Computed values

| compound | space group | theory | result | measured |
|---|---|---|---|---|
| tetragonal BeGa2S4 | I-4, #82 | r2SCAN | mean electron mass 0.51 m_e | - |
| rhombohedral La2Ti2Ta2N5 | R-3m, #166 | r2SCAN | net moment 0.00 μB/atom | - |
| monoclinic Rb3BiBr6 | P21/c, #14 | r²SCAN+rVV10 | energy of formation -1.55 eV/atom | - |
| monoclinic P2Te2O9 | Cc, #9 | r2SCAN | volume 13.2 Å³/atom | volume = 13.21 Å³/atom (298 K, diffraction) |